When the (0001) surface plane of dititanium trioxide (Ti₂O₃) in #167 (d_slab = 9.2 Å) is calculated with LDA, the computed band-gap energy is 0.00 eV. When bulk Ti2O3 (R-3c) is measured, the band gap is 0.1 eV. We ran SCAN on the (100) surface plane of ordered Ga₀.₆Al₀.₄As in #44 (d_slab = 4.1 Å) and found that its computed band-gap energy is 1.97 eV. Measurements on Ga0.6Al0.4As (alloy, F-43m) find a band gap of 1.92 eV (film, 296 K, band-edge photoluminescence peak energy, composition by AES). We ran PBEsol on the (010) surface of AgInS2 in Pna21 (4.1 Å film) and found that its computed band-gap energy is 1.94 eV. In the lab, bulk AgInS2 (Pna21) shows a band gap of 1.98 eV (300 K, polarized electroreflectance). When ordered In₀.₅Ga₀.₅N in #26 is calculated with HSE06@PBE, the computed band-gap energy is 1.38 eV. Experiment gives In0.5Ga0.5N (alloy, wurtzite, P63mc) a band gap of 1.75 eV (film, 295 K, optical absorption). When a 2D sheet of WSSe in #164 (4-layer stack) is calculated with HSE06@PBE, the computed band-gap energy is 1.30 eV. As measured, WSSe (P3m1) has an optical gap of 1.84 eV (film, 1 layer, photoluminescence band centre). When a 2D sheet of ordered MoSe₀.₅S₁.₅ in #8 (2-layer stack) is calculated with HSE06, the computed band-gap energy is 1.74 eV. Experimentally, MoSe0.5S1.5 (alloy, P63/mmc) has an optical gap of 1.79 eV (1 layer, photoluminescence). We ran HSE03 on the (010) surface plane of ordered In₀.₆Al₀.₄P₀.₂As₀.₈ in #8 (d_slab = 4.2 Å) and found that its computed band-gap energy is 2.28 eV. When the (100) surface plane of zirconium molybdenum telluride (ZrMoTe₈) in #89 (d_slab = 19.7 Å) is calculated with revPBE, the computed band-gap energy is 0.00 eV. We ran HSE06@PBE on indium gallium aluminum nitride (InGa₂Al₃N₆) in #157 and found that its computed band-gap energy is 3.42 eV. We ran PBE+D3(BJ) on a 2D sheet of lanthanum oxide iodide (LaOI) in #129 (2-layer stack) and found that its computed band-gap energy is 3.34 eV. Experimentally, bulk LaOI (P4/nmm) has a band gap of 4.82 eV (powder, diffuse reflectance). We ran HSE06@PBE on a 2D sheet of ordered Cd₀.₅Zn₀.₅Cl₂ in #12 (3-layer stack) and found that its computed band-gap energy is 5.15 eV. When AlGaMgO4 in Imma is calculated with HSE06@PBE, the computed band-gap energy is 5.78 eV. When a 2D sheet of LiNH₂O₃ in #14 (2-layer stack) is calculated with optB88-vdW, the computed band-gap energy is 2.59 eV. When Al₆P₃As₂Sb in #5 is calculated with LAK, the computed band-gap energy is 1.66 eV. We ran HSE03 on the (110) surface plane of lead tin selenide (PbSn₄Se₅) in #139 (d_slab = 9.0 Å) and found that its computed band-gap energy is 0.59 eV. When a sheet of Sn2SSe3 in P21/m (1 layer) is calculated with RPBE+D3, the computed band-gap energy is 0.94 eV. We ran AM05 on ordered HfTa₀.₅Nb₀.₅C₂ in #12 and found that its computed band-gap energy is 0.00 eV. We ran PBE0 on Si3As4 in P-43m and found that its computed band-gap energy is 1.65 eV. We ran PBE on the Ti-Cu compound TiCu in #62 and found that its computed band-gap energy is 0.00 eV. We ran PBE on the (101̄0) surface plane of wurtzite indium monophosphide in #186 (d_slab = 14.5 Å) and found that its computed band-gap energy is 0.85 eV. Measurements on InP (P63mc) find a band gap of 1.42 eV (nanostructure, 300 K, photoluminescence). We ran HSE06 on a 2D sheet of aluminium trichloride (AlCl₃) in #12 (3-layer stack) and found that its computed band-gap energy is 6.69 eV. When a (112̄0)-oriented slab of AlBN₂ (thickness ≈ 9 Å, indexed as {110} in the underlying cubic cell, P substituted for the outermost N) is calculated with HSE06@PBE, the computed band-gap energy is 2.87 eV. When a (110) film of SnPtTe4 (about 11 Å thick ({100} on the underlying cubic axes), with Zr for the outermost Pt) is calculated with HSE06, the computed band-gap energy is 0.43 eV. We ran PW91 on the (110) surface of MgEu in Pm-3m (11.3 Å film) and found that its computed band-gap energy is 0.00 eV.